NiAs-type barium oxide (P6<sub>3</sub>/mmc) (under an applied pressure of 4 GPa) was studied in r²SCAN, where its calculated E<sub>g</sub>^dir equals 2.903 eV. As measured, BaO (NaCl type, Fm-3m) at ambient pressure has a smallest direct gap of 3.98 eV (single crystal, 2 K, direct gap at X point).

Within mBEEF, PbCN2 (P63/mmc) is found to have a calculated E<sub>g</sub>^dir of 2.446 eV.

Within MVS, Tl<sub>2</sub>InBr<sub>4</sub>Cl (I4mm) is found to have a calculated E<sub>g</sub>^dir of 3.916 eV.

Within M08-SO, C<sub>18</sub>H<sub>15</sub>NO<sub>2</sub> (P2<sub>1</sub>) (under an applied pressure of 1.5 GPa) is found to have a calculated E<sub>g</sub>^dir of 7.188 eV.

C<sub>6</sub>H<sub>5</sub>NO<sub>2</sub> (P-1) (under an applied pressure of 1 GPa) was studied in M06-SX, where its calculated E<sub>g</sub>^dir equals 4.793 eV.

Within rVV10, Cu<sub>3</sub>ScAl<sub>2</sub>Se<sub>6</sub> (C2) is found to have a calculated E<sub>g</sub>^dir of 1.146 eV.

Within PBEsol0, germanium diselenide (P4<sub>1</sub>2<sub>1</sub>2) is found to have a calculated E<sub>g</sub>^dir of 3.123 eV. Experiment gives GeSe2 (P21/c) a band gap of 2.5 eV (crystalline).

Within WC, Sr3HfTiO7 (I4mm) (+1.5% biaxial strain in the (110) plane) is found to have a calculated E<sub>g</sub>^dir of 2.066 eV.

ordered Cs<sub>0.75</sub>K<sub>0.25</sub>F (R3m) was studied in HSE06, where its calculated E<sub>g</sub>^dir equals 6.964 eV and its harmonic mean of the directional hole effective masses equals 1.854 m0.

In<sub>2</sub>Ga<sub>2</sub>AlSb<sub>5</sub> (C222<sub>1</sub>) ((001) in-plane biaxial strain of +1%) was studied in SCAN0, where its calculated E<sub>g</sub>^dir equals 1.079 eV.

Within HSE06+D3, C8H4N2Se2 (P21/c) (at 1 GPa) is found to have a calculated E<sub>g</sub>^dir of 3.633 eV.

Zn2SeS (Pmc21) was studied in DSH, where its calculated E<sub>g</sub>^dir equals 3.232 eV and its median photon energy of the optical transitions equals 7.459 eV.

hexagonal Al<sub>4</sub>SiC<sub>4</sub> (under an applied pressure of 4.5 GPa) was studied in HSE06, where its calculated E<sub>g</sub>^dir equals 2.714 eV and its harmonic mean of the directional hole effective masses equals 1.040 m0. As measured, Al4SiC4 (hexagonal wurtzite-type Al4SiC4, P63mc) at ambient pressure has a smallest direct gap of 3.2 eV (phase modulated spectroscopic ellipsometry).

Within HSE06, BeZnSe2 (Cm) (+1.6% uniaxial strain along [010]) is found to have a calculated E<sub>g</sub>^dir of 3.501 eV, an E(ε) − E(0) of 1.535 meV per atom and a uniaxial stress σ (positive in tension) of 1.595 GPa.

Within HSE03, In<sub>5</sub>SbSe<sub>9</sub> (P31m) is found to have a calculated E<sub>g</sub>^dir of 1.450 eV.

Ag<sub>2</sub>In<sub>2</sub>STe<sub>3</sub> (C2) was studied in PBEsol+D3(BJ) (remark: doubtful: the gap is so narrow that the bands may be crossed or inverted), where its calculated E<sub>g</sub>^dir equals 0.079 eV.

Within HSE06, Bi<sub>2</sub>AsS<sub>2</sub> (C2/m) is found to have a calculated E<sub>g</sub>^dir of 0.763 eV and a median photon energy of the optical transitions of 3.578 eV.

Within HSE06, Sr<sub>2</sub>Ca<sub>2</sub>SiGe (Imma) ((001) in-plane biaxial strain of +3%) is found to have a calculated E<sub>g</sub>^dir of 1.165 eV, an E(ε) − E(0) of 7.681 meV per atom and a ⟨σ<sub>∥</sub>⟩ (tension positive) of 1.245 GPa.

CdTe (R3m) was studied in PBE0-1/3, where its calculated E<sub>g</sub>^dir equals 2.720 eV, its G<sub>H</sub> equals 15.15 GPa, its polycrystalline Young's modulus (Hill) equals 40.54 GPa, its C<sub>11</sub> equals 63.44 GPa, its C<sub>12</sub> equals 33.42 GPa and its C<sub>13</sub> equals 27.34 GPa. When CdTe (F-43m) is measured, the band gap is 1.44 eV (298 K) and the shear modulus is 14.2 GPa. When CdTe (zincblende, F-43m) is measured, the Young's modulus is 37 GPa.

Within HSE06, Ge<sub>4</sub>SO<sub>7</sub> (R3) is found to have a calculated E<sub>g</sub>^dir of 1.778 eV and a median photon energy of the optical transitions of 7.842 eV.

La<sub>2</sub>GeBr<sub>2</sub> (R-3m) was studied in HSE06+D3, where its calculated E<sub>g</sub>^dir equals 0.918 eV and its harmonic mean of the directional hole effective masses equals 0.750 m0.

Ti<sub>2</sub>RuNiP<sub>2</sub> (I-42d) was studied in r²SCAN, where its calculated E<sub>g</sub>^dir equals 0.782 eV.

γ-nitrogen (under an applied pressure of 4 GPa) was studied in rVV10, where its calculated E<sub>g</sub>^dir equals 6.288 eV. In experiments on N2 (Pa-3), the optical gap is 8.5 eV (film, 6 K, VUV absorption).

C<sub>7</sub>H<sub>9</sub>N (C2/c) (under an applied pressure of 1.5 GPa) was studied in HSE06+D3, where its calculated E<sub>g</sub>^dir equals 4.899 eV.

NaBrF (I4/mmm) was studied in B1WC, where its calculated E<sub>g</sub>^dir equals 2.399 eV.

MnSe (P-3m1) (+2% biaxial strain in the (0001) plane, other dimensions held) was studied in HSE06, where its calculated E<sub>g</sub>^dir equals 2.735 eV, its maximum site-projected spin moment equals 4.444 Bohr magnetons and its median photon energy of the optical transitions equals 6.339 eV. When MnSe (F-43m) is measured, the band gap is 3.4 eV (film).

rock-salt potassium bromide (Fm-3m) (+3% uniaxial strain parallel to [111]) was studied in DD-RSH-CAM, where its calculated E<sub>g</sub>^dir equals 7.574 eV. In experiments on unstrained KBr (rock-salt, Fm-3m), the band gap is 7.5 eV (approximate).

Sr<sub>2</sub>ZrPbO<sub>6</sub> (C2/m) was studied in HSE06, where its calculated E<sub>g</sub>^dir equals 3.933 eV.

Ga7AlTe3Se5 (P3m1) (-1.5% biaxial strain in the (0001) plane) was studied in r2SCAN+D3(BJ), where its calculated E<sub>g</sub>^dir equals 1.272 eV.

RbBeP (P6<sub>3</sub>/mmc) was studied in HSE06, where its calculated E<sub>g</sub>^dir equals 1.675 eV, its G<sub>H</sub> equals 35.15 GPa, its polycrystalline Young's modulus (Hill) equals 84.20 GPa, its C<sub>11</sub> equals 128.0 GPa, its C<sub>12</sub> equals 28.39 GPa and its C<sub>13</sub> equals 7.70 GPa.

Sr<sub>3</sub>PbHf<sub>2</sub>O<sub>9</sub> (P-3m1) was studied in PBEsol, where its calculated E<sub>g</sub>^dir equals 3.386 eV.

Within HSE06, B4 magnesium sulfide is found to have a calculated E<sub>g</sub>^dir of 4.526 eV and an energy relative to zinc blende of -9.66 meV per atom.